SCAN+rVV10 predicts that Mg1 Ti1 (space group P4/nmm, #129) has a density of states within about 0.2 eV of the Fermi level of 0.564 states/eV per atom and a mean Fermi velocity of 2.939 10⁵ m/s.

r2SCAN meta-GGA predicts that the (111) surface of Cs2WBr6 (space group Fm-3m) (18.3 Å film) has a mean distance to the nearest neighbour of 2.813 Å, a distance between the film's outermost nuclei of 15.37 Å and a shortest distance between two atoms of 2.534 Å.

GFN1-xTB (tight binding) predicts that Ge substituting for Si (site 3 of 7) in MoSi7C8 (space group P3m1) (14.3% Ge) has a density of states within about 0.4 eV of the Fermi level of 0.191 states/eV per atom.

DFT (PBEsol) gives Ir substituting for Ga in SC16 GaAs (space group Pa-3) (1 in 16) a substitution energy of 1.22 eV.

HSE06 hybrid DFT gives Mg1 O4 Ru1 (001) (space group P2/c, #13) (12.6 Å film) (remark: doubtful) a calculated band gap of 0.40 eV.

mTASK predicts that the (001) surface of Na2Li2IrO4 (space group C2/m) (18.0 Å film) has a largest spin moment on one atom of 0.663 μB.

r2SCAN meta-GGA gives a neutral tellurium vacancy (site 3 of 3) in Cd1 Pb5 Se3 Te3 (space group P3m1, #156) (36-atom cell) a calculated widest gap near the Fermi level of 0.530 eV and a calculated gap between filled and empty levels of 0.530 eV.

r2SCAN meta-GGA gives PbSnO3 (space group C2/m) a lattice constant a of 14.31 Å, a lattice constant b of 3.257 Å, a lattice constant c of 7.639 Å, a density of 7.979 g/cm³, a mean distance to the nearest neighbour of 2.100 Å and a β of the conventional cell of 119.0 °. In experiments on PbSnO3 (phase not stated), the density is 8.1 g/cm³.

r2SCAN+D3(BJ) predicts that Cd2 O7 V2 (space group C2/m, #12) has a volume of 13.9 Å³/atom. When Cd2 O7 V2 (P-1) is measured, the volume is 12.79 Å³/atom (296 K, diffraction).

vdW-DF-C09 predicts that Cd substituting for Cu (site 2 of 2) in Tl3Cu3Ta2S8 (space group P1) (1 in 6) has a net spin moment of the cell of 0.970 μB and a largest spin moment on one atom of 0.204 μB.

DFT-LDA gives a neutral N vacancy in U2AsN2 (space group P-3m1) (30-atom cell) a density of states within about 0.4 eV of the Fermi level of 1.994 states/eV per atom, a spin polarisation near the Fermi level of 45.28 %, a net spin moment of the cell of 14.9 μB and a largest spin moment on one atom of 1.107 μB.

r2SCAN meta-GGA gives sodium substituting for hafnium in ordered Hf0.5Zr0.5Ta2 (space group F-43m, #216) (1 in 4) a lattice constant a of 7.897 Å, a mean distance from the doped site to its 16 nearest neighbours of 3.443 Å and a change in volume per atom of 2.430 %.

DFT (PBEsol) predicts that a thin (110)-oriented layer of Pd3 Te1 (about 14 Å thick, with Zr for the outermost Pd) (remark: doubtful: the cells may differ in a second way, such as a distortion that only some of them made, so their differences needn't come from the stated change) has a mean distance to the nearest neighbour of 2.645 Å, a height between the outermost atoms of 14.03 Å and a distance from a replaced site to the nearest atom of the rest of the film of 2.647 Å.

AM05 predicts that a neutral Cd-on-Hg antisite in Cd4HgZnSe6 (space group P3m1) (48-atom cell, from the pure elements) (remark: doubtful: it includes the strain energy of another functional's geometry) has a defect formation energy of -0.45 eV.

HSE06 hybrid DFT gives a thin (110)-oriented layer of Rh1 Ta8 (about 14 Å thick, with V for the outermost Ta) a calculated band gap of 0.00 eV.

HSE12 gives ordered K0.2Na0.8I (100) (space group Immm, #71) (6.9 Å film) a calculated smallest direct gap of 4.141 eV.